Calculated properties

Crystal & Space group & Case & Method & Remark & Volume [Å³ per atom] & experimental value \\
\hline
TaMoSn2S8 & Pmm2 & +0.5% biaxial strain in the (010) plane & rev-vdW-DF2 & doubtful: it relaxed to a cell whose proportions differ from the given one's by over 8% & 22 & - \\
Cu$_{4}$In$_{3}$GaO$_{8}$ & P2/m, no. 10 & pressurized to 12 GPa & PBEsol & - & 12 & - \\
C15 NaPt$_{2}$ & - & pressurized to 2.5 GPa & PET-OMat-S (machine-learned potential) & - & 18 & NaPt2 (Fd-3m) at ambient pressure: volume = 17.45 Å³/atom (diffraction) \\
Zr$_{2}$GeSiO$_{8}$ & C2/m, no. 12 & - & vdW-DF-C09 & - & 11 & - \\
PbSi$_{3}$C & C2/m, no. 12 & pressurized to 4 GPa & rev-vdW-DF2 & - & 17 & - \\
Cd$_{2}$SnGeO$_{6}$ & R3, no. 146 & biaxially strained by +0.8% in the (0001) plane & PBE & - & 13 & - \\
galena (PbS) & - & pressurized to 4 GPa & SCAN & - & 25 & PbS (Fm-3m) at ambient pressure: volume = 25.98 Å³/atom (200 K, diffraction) \\
1T-PtSe2 & P-3m1 & - & LDA & - & 19 & volume = 20.18 Å³/atom (diffraction) \\
KHgCl$_{3}$ & Pm$\bar{3}$m, no. 221 & - & PBEsol & doubtful & 29 & - \\
CsCl-type CaPd & Pm$\bar{3}$m, no. 221 & - & RPBE & - & 23 & - \\
ordered GaSe$_{0.5}$S$_{0.5}$ & P6$_{3}$mc, no. 186 & biaxially strained by -0.75% in the (0001) plane & PBE+D3(BJ) & - & 23 & - \\
Ru$_{3}$Cu & Pmm2, no. 25 & - & r2SCAN+rVV10 & - & 13 & - \\